We ran AM05 on perovskite BaO$_3$Sn (remark: doubtful: the gap is so narrow that the bands may be inverted) and found that its m$_h$* (harmonic average over directions) is 0.978 mₑ.
Experiment gives WS2 (single layer, P63/mmc) a hole mass of 0.39 m_e (monolayer, film, 300 K, parabolic fit of ARPES bands). When 3R-WS2 (space group R3m) (-1.5% biaxial strain in the (0001) plane) is calculated with r2SCAN+D3(BJ), the m$_h$* (harmonic average over directions) is 0.706 mₑ, the elastic strain energy is 8.110 meV per atom and the mean in-plane stress σ$_∥$ (positive = tensile) is -4.930 GPa.
When Ge2ZnO3 (space group C2/m) is calculated with WC, the m$_h$* (harmonic average over directions) is 1.230 mₑ.
We ran DFT (PBE) on ordered Hf$_{0.75}$Zr$_{0.25}$O$_2$ (space group P$\bar{4}$m2) (+1% biaxial strain in the (110) plane) (remark: doubtful) and found that its m$_h$* (harmonic average over directions) is 1.286 mₑ.
When ordered InGa$_{0.5}$Al$_{0.5}$O$_3$ (space group R3) is calculated with mBJ, the m$_h$* (harmonic average over directions) is 2.132 mₑ.
When ordered Ge$_{1.5}$Si$_{1.5}$N$_4$ (space group Imm2) is calculated with DFT (PBE), the m$_h$* (harmonic average over directions) is 0.767 mₑ.
We ran DFT (PBE) on a two-dimensional crystal of OPb and found that its m$_h$* (harmonic average over directions) is 1.714 mₑ.
When TiSi4C5 (space group P3m1) is calculated with GFN1-xTB (tight binding), the m$_h$* (harmonic average over directions) is 1.238 mₑ, the Voigt–Reuss–Hill shear modulus is 98.18 GPa, the Young's modulus (Voigt–Reuss–Hill average) is 251.7 GPa, the single-crystal elastic constant C11 is 368.3 GPa and the single-crystal elastic constant C12 is 128.9 GPa.